Ni$_{2}$NBr [P-6m2, no. 187] / r²SCAN / net spin moment: 0.95 Bohr magnetons per atom
lithium gallium oxide [P4/mmm, no. 123], -1.6% uniaxial strain along [001] / DFT-LDA / electron effective mass m*: 0.22 m_0
Sr$_{2}$SbNbTe$_{6}$ [P-3m1, no. 164] / PET-OMat-S (machine-learned potential) / lowest zone-centre optic mode frequency (negative when imaginary): -102.8 1/cm
nickel monosilicide [Pmmn, no. 59], +2.4% uniaxial strain along [010], other dimensions held / WC / electronic DOS in a window of about ±0.2 eV centered on the Fermi energy: 0.281 states/eV per atom / average band velocity magnitude at E$_{F}$: 5.677 10⁵ m/s
Rb$_{2}$PbGeO$_{4}$ [C2, no. 5] / GGA-PBEsol (remark: doubtful) / electron effective mass m*: 1.79 m_0
Li$_{7}$TaAs$_{4}$ [C2/c, no. 15] / GGA-PBEsol / electron effective mass m*: 0.66 m_0
CsCrP$_{2}$Se$_{7}$ [C2, no. 5] / PBEsol+U / largest local spin magnetic moment μ$_{spin}$: 3.172 Bohr magnetons
cubic argentous oxide / WC / average volume per atom: 17.5 A^3/atom; vs experiment: volume = 17.50 Å³/atom (diffraction)
CSi3 [P-4m2] / Tersoff (force field) / lowest zone-centre optic mode frequency (negative when imaginary): 332.4 1/cm
WVO$_{4}$ [P2/m, no. 10] / GGA-PBE / average volume per atom: 10.8 A^3/atom
Cu2NiMn3O8 [R-3m] / PBE+U / net spin moment: 0.79 Bohr magnetons per atom; vs experiment: CuNi0.5Mn1.5O4 (alloy, spinel): saturation moment per atom = 0.45 μB (4.2 K)
Zn$_{3}$S$_{2}$Se [P3m1, no. 156], -2.4% biaxial strain in the (11-20) plane / GLLB-SC / hole effective mass (harmonic mean over directions): 0.391 m_0
Rh$_{4}$Ti$_{3}$Al [Im-3m, no. 229], on the lattice of Ni4Ti3Al / GGA-PBEsol / electronic DOS in a window of about ±0.2 eV centered on the Fermi energy: 1.031 states/eV per atom
Hf$_{3}$Si$_{3}$N$_{8}$ [R3, no. 146] / MACE-MPA-0 (machine-learned potential) / polycrystalline shear modulus in the Voigt-Reuss-Hill approximation: 75.30 GPa / E$_{Hill}$: 194.9 GPa / C11: 251.4 GPa / C12: 104.2 GPa / C13: 101.7 GPa / C33: 309.7 GPa
ordered Ti$_{0.5}$Hf$_{0.5}$O$_{2}$ [Pmma, no. 51] / GGA-PBE / lowest zone-centre optic mode frequency (negative when imaginary): 12.60 1/cm / average ε$_{∞}$: 2.715 / static refractive index n(0) averaged over directions: 1.648; vs experiment: Ti0.5Hf0.5O2 (orthorhombic, Pbcn): refractive index = 2.2 (film, at 550 nm, annealed, XPS Hf:Ti 0.38:0.62)
delafossite silver indium oxide [R-3m, no. 166] / MACE-MPA-0+D3(BJ) (machine-learned potential) / B$_{0}$: 104 GPa